Simulation summary

- rhombohedral InSbO3 (R3m, rhombohedral), at p = 4.5 GPa: AM05 volume 15 Å³ per atom
- monoclinic Na2ZnSnSeTe3 (Cm, monoclinic): HSE06 hybrid DFT volume 34 Å³ per atom
- monoclinic InGaSe2Te (Cm, monoclinic), -2.25% isotropic strain within the (001) plane: DFT-LDA volume 26 Å³ per atom
- In2O3 (C2/m): PET-OMat-S (machine-learned potential) volume 14 Å³ per atom; vs observed: In2O3 (R-3c): volume = 12.61 Å³/atom (diffraction)
- orthorhombic TiTe2 (Pbcn, orthorhombic): r2SCAN meta-GGA volume 28 Å³ per atom; vs observed: TiTe2 (P-3m1): volume = 26.76 Å³/atom (diffraction)
- rhombohedral Mg2Hg2Se3Te (R3m, rhombohedral): DFT (PBEsol) volume 29 Å³ per atom
- tetragonal PtPdCuSn (I-4m2, tetragonal): r²SCAN+SOC volume 15 Å³ per atom
- tetragonal Zr4TiCu (P4/mmm, tetragonal): DFT (PBEsol) volume 19 Å³ per atom
- rutile SnO2 (P42/mnm), +1% biaxial strain in the (100) plane: r2SCAN meta-GGA volume 12 Å³ per atom; vs observed: unstrained SnO2 (P42/mnm): volume = 11.92 Å³/atom (diffraction)
- trigonal KGaPH (P3m1, trigonal): r2SCAN meta-GGA volume 20 Å³ per atom
- monoclinic Cs3RbPb4I12 (Pm, monoclinic): r2SCAN meta-GGA volume 46 Å³ per atom
- orthorhombic Mn5Os (Cmmm, orthorhombic): r2SCAN meta-GGA (remark: doubtful: it relaxed to a cell whose proportions differ from the given one's by over 8%) volume 13 Å³ per atom
- cubic Hf4Ir4BiSb3 (P-43m, cubic): MACE-MPA-0 (machine-learned potential) volume 21 Å³ per atom
- cubic WSe3 (Im-3, cubic), -3% isotropic strain within the (001) plane: GAM volume 23 Å³ per atom
- tetragonal La4Ni2Zn2BC (I4/mmm, tetragonal): optB86b-vdW volume 21 Å³ per atom
- Sr2AsCl (R-3m): PBEsol+D3 volume 30 Å³ per atom
- triclinic NaAgCdSiS2Se2 (P1, triclinic): PET-MAD-S 1.6 (machine-learned potential) volume 25 Å³ per atom
- InAl3N2As2 (Cm): HSEsol volume 16 Å³ per atom
- orthorhombic LuCoC2 (Amm2, orthorhombic): DFT (PBEsol) volume 11 Å³ per atom
- BaLi2HfSe3S (Cm): BEEF-vdW volume 27 Å³ per atom
- chalcopyrite CuInSe2: B1WC volume 24 Å³ per atom; vs observed: volume = 24.24 Å³/atom (diffraction)
- tetragonal Au2AgSn (P4/mmm, tetragonal): DFT (PBEsol) volume 19 Å³ per atom
- Zn2SnTe2Se2 (P2): HISS volume 29 Å³ per atom
- tetragonal PbInN (P4/nmm, tetragonal): DFT (PBEsol) volume 20 Å³ per atom